Al2Co8TiW (space group P3m1)
functional: HISS
theoretical E_g: 0.00 eV

Pd3Co2Fe2 (space group R3m), +2.4% biaxial strain parallel to (0001)
functional: DFT (r2SCAN)
theoretical E_g: 0.00 eV

AuIrBa2 (space group R3m)
functional: M06-SX
theoretical E_g: 0.00 eV

PtLaSbO6 (space group P312)
functional: hybrid DFT (HSE06)
theoretical E_g: 4.21 eV

Ni7Pt5 (space group Pmmm)
functional: EV93
theoretical E_g: 0.00 eV

ZnO2 (space group Pa-3), -3% uniaxial strain along [111]
functional: mTASK
theoretical E_g: 4.01 eV
expt.: ZnO2 (Pa-3): band gap = 4.5 eV (nanostructure, optical measurement)

GaFeMn6O2 (space group Fm-3m)
functional: hybrid DFT (HSE06)
theoretical E_g: 0.00 eV

Nb7Mo (space group P4/mmm), +1.5% biaxial strain in the (110) plane
functional: optB86b-vdW
theoretical E_g: 0.00 eV

PtN2 (space group Pa-3)
functional: DFT (LDA)
theoretical E_g: 1.73 eV

MnCo3 (space group P-6m2), on the lattice of WCo3
functional: hybrid DFT (HSE06)
theoretical E_g: 0.00 eV

YbI2 (space group Pnnm), [001]–[100] shear strain: +3.6%
functional: r²SCANh
remark: 4f levels left out
theoretical E_g: 4.71 eV

MgPb3S4 (space group P4/mmm), +3% (001) biaxial strain, out-of-plane dimension fixed
functional: DFT-PBEsol
theoretical E_g: 0.33 eV

Pt2LaGe2 (space group I4/mmm), constrained to the UPt2Ge2 lattice
functional: DFT-PBEsol
theoretical E_g: 0.00 eV
expt.: unstrained Pt2LaGe2 (P21/c): band gap = 0 eV (a metal, no gap)

In2Al4As3Bi3 (space group P3m1), on the lattice of In2Al4As3Sb3
functional: r²SCANh
remark: doubtful: the k-mesh, or the interpolation on it, may be too coarse
theoretical E_g: 0.26 eV

Ni4RhTa (space group F-43m), -1% biaxial strain parallel to (111)
functional: r²SCAN-L
theoretical E_g: 0.00 eV

CrMo5 (space group C2/m), under uniaxial strain of +0.5% in the [010] direction
functional: DFT-PBEsol
theoretical E_g: 0.00 eV

W2VHfO10 (space group Cm)
functional: DFT (r2SCAN)
theoretical E_g: 0.00 eV

AlLiSe2 (space group R3m)
functional: vdW-DF-cx
theoretical E_g: 0.76 eV
expt.: AlLiSe2 (Pna21): band gap = 3.6 eV (powder, optical band gap)

AuAg (space group R-3m)
functional: hybrid DFT (HSE06)
theoretical E_g: 0.00 eV

YSi3 (space group I4/mmm)
functional: hybrid DFT (HSE06)
theoretical E_g: 0.00 eV

Pd4Ti3Si4 (space group Immm)
functional: hybrid DFT (HSE06)
theoretical E_g: 0.00 eV

Sn4Ta2Sc (space group I4/mmm)
functional: HISS+SOC
theoretical E_g: 0.00 eV

Nb2Ta2CN (space group P3m1)
functional: AM05+SOC
theoretical E_g: 0.00 eV

WTi2Se6 (space group C2/m)
functional: hybrid DFT (HSE06)
theoretical E_g: 0.00 eV